Calculated properties

Within optB88-vdW, cubic intermetallic CuCd in Pm-3m ((001)-plane biaxial strain: +1%) (remark: doubtful) is found to have an energy relative to the unstrained structure of 1.121 meV per atom.
Within r2SCAN+D3(BJ)-ATM+SOC, TaReS2Te2 in P-6m2 (remark: doubtful: it includes the strain energy of another functional's geometry) is found to have a ΔHf of -0.3 eV per atom.
monoclinic ordered KCl₀.₅Br₀.₅ in Cm was studied in r2SCAN, where its volumetric mass density equals 2.397 g/cc, its average nearest-neighbor distance equals 3.190 Å, its lattice parameter a equals 15.80 Å, its b-axis lattice constant equals 9.121 Å, its lattice constant c equals 7.895 Å and its β (conventional cell) equals 109.5 deg.
Experiment gives Cd0.5Zn0.5Se (alloy, F-43m) a band gap of 2.1 eV (experimental value quoted from Adachi's 2009 compilation). Within GW (G0W0 from PBE), tetragonal ordered Cd₀.₅Zn₀.₅Se in P-4m2 is found to have a calculated bandgap of 1.6 eV.
Within MACE-MPA-0+D3(BJ) (machine-learned potential), monoclinic tin platinum sulfide SnPtS₄ in C2/m ((100)-plane biaxial strain: +1%) is found to have a volume per atom of 21 Å3/atom.
trigonal scandium yttrium nitride Sc₂YN₃ in P-3m1 was studied in PBE, where its ΔHf equals -1.8 eV per atom.
rhombohedral ordered Ge₂.₅Si₀.₅N₄ in R-3m was studied in PBEsol, where its lattice parameter a equals 5.764 Å, its lattice constant c equals 14.10 Å, its volumetric mass density equals 6.180 g/cc and its average nearest-neighbor distance equals 1.907 Å.
Within LDA, Ga3B3N5As in P3m1 (+1.5% biaxial strain in the (0001) plane) is found to have a N(E) within ~0.4 eV of EF of 0.114 states/eV per atom.
tetragonal Br1 F1 Na1 in I4/mmm (P = 3 GPa) was studied in PET-MAD-S 1.6 (machine-learned potential), where its volume per atom equals 18 Å3/atom.
monoclinic cesium potassium manganese oxide Cs₄K₂Mn₂O₅ in C2/m was studied in PBE+U, where its ΔHf equals -1.5 eV per atom.
Within LDA, GeSi2N4 in R3m (at 5 GPa) is found to have a volume per atom of 9 Å3/atom.
tetragonal intermetallic Fe₄Co₃Ni in P4/mmm was studied in PET-OMat-S (machine-learned potential) (remark: without LO-TO splitting), where its maximum zone-center phonon frequency (no LO-TO splitting) equals 261 cm⁻¹.
tetragonal ordered Ba₀.₅Sr₀.₅TiO₃ in I4mm ((001)-plane biaxial strain: +2.4%) was studied in r2SCAN, where its volume per atom equals 13 Å3/atom.
monoclinic intermetallic Pt₃Ni₄ in C2/m (FM) was studied in PBEsol, where its N(E) within ~0.4 eV of EF equals 1.483 states/eV per atom, its spin polarization near EF equals -56.02 % and its largest atomic spin magnetic moment equals 0.812 μB.
cubic intermetallic Ti₂MnOs in Fm-3m (P = 4.5 GPa) was studied in PBEsol, where its N(E) within ~0.2 eV of EF equals 0.667 states/eV per atom, its average Fermi velocity equals 4.300 10⁵ m/s, its spin polarization near EF equals -22.18 % and its largest atomic spin magnetic moment equals 0.629 μB.
Experimentally, unstrained TlCl (phase not stated) has a hole mass of 0.98 m_e (transverse, polaron mass, 100 ellipsoid, at 5 K or lower, cyclotron resonance). Within PBE, orthorhombic thallium(I) chloride in Cmcm ((100)-plane biaxial strain: +1%) is found to have an orientationally averaged effective hole mass (harmonic average) of 0.480 m_e.